Calculated properties

PBE+D3(BJ) run on SbScSeTe₂ [R3m, No. 160] finished: volume = 27.7 Å³ per atom
SevenNet-0 (machine-learned potential) run on barium tantalum oxide BaTaO₃ [Pm-3m, No. 221] finished: volume = 14.2 Å³ per atom
PET-MAD-S 1.6 (machine-learned potential) run on potassium sodium palladium hydride KNaPdH₄ [I-4m2, No. 119] finished: volume = 16.1 Å³ per atom
PBEsol run on galena (PbS) [Fm-3m] finished: volume = 25.7 Å³ per atom; vs experiment: volume = 25.98 Å³/atom (200 K, diffraction)
PBE run on Li2CO3 [C2/m] finished: volume = 9.4 Å³ per atom; vs experiment: Li2CO3 (C2/c): volume = 9.73 Å³/atom (diffraction)
PBE run on perovskite cesium cadmium fluoride finished: volume = 18.8 Å³ per atom
RPBE+D3 run on Bi₂S₂Se [P2/m, No. 10] finished: volume = 27.7 Å³ per atom
LDA run on indium gallium nitride InGaN₂ [P-4m2, No. 115] finished: volume = 13.1 Å³ per atom
r2SCAN run on SnO₂ (tin dioxide) [P3₂21, No. 154] finished: volume = 16.6 Å³ per atom; vs experiment: SnO2 (P42/mnm): volume = 11.97 Å³/atom (diffraction)
LDA run on Hf2CN [P4/mmm] finished: volume = 11.6 Å³ per atom
PBE run on Nb₃NiZn intermetallic [I4mm, No. 107] finished: volume = 16.0 Å³ per atom
r2SCAN run on Ti2Ag [I4/mmm] finished: volume = 17.1 Å³ per atom